We ran r²SCAN+D4 on rocksalt RbBr (No. 225) and found that its a is 6.897 Å. In experiments on it, a = 6.85 Å. We ran rev-vdW-DF2 on Ce1 Rh3 (No. 221) and found that its a is 4.035 Å. Experimentally, it has a = 4.012 Å (Cu3Au type). When Y-123 (Ba2YCu3O7) is calculated with LAK, the a is 3.864 Å, the lattice parameter b is 3.918 Å and the cell parameter along the c axis is 11.865 Å. Experimentally, it has a = 3.813, b = 3.881, c = 11.633 Å (diffraction, on the paper's own axes). We ran optB88-vdW on orthorhombic GeS2 and found that its a is 11.892 Å, its lattice parameter b is 22.728 Å and its cell parameter along the c axis is 6.859 Å. As measured, it has a = 11.66, b = 22.34, c = 6.86 Å (diffraction, on the paper's own axes). When La5 Si3 (No. 140) is calculated with vdW-DF-cx, the a is 7.942 Å and the cell parameter along the c axis is 13.589 Å. As measured, La5 Si3 (I4/mcm) has a = 7.95 Å. We ran BEEF-vdW on Cu2 La1 (No. 191) and found that its a is 4.404 Å and its cell parameter along the c axis is 3.840 Å. Experimentally, Cu2 La1 (P6/mmm) has a = 4.346, c = 3.807 Å (diffraction). We ran r²SCAN+rVV10 on alpha-SnS and found that its a is 11.177 Å, its lattice parameter b is 3.956 Å and its cell parameter along the c axis is 4.444 Å. When SnS (Pnma) is measured, a = 11.2, b = 3.987, c = 4.334 Å (diffraction, on the paper's own axes). We ran PBE0 on Fe4 O5 (No. 63) and found that its a is 2.863 Å, its lattice parameter b is 9.851 Å and its cell parameter along the c axis is 12.615 Å. Experimentally, it has a = 2.893, b = 9.807, c = 12.583 Å (X-ray powder diffraction, on the paper's own axes).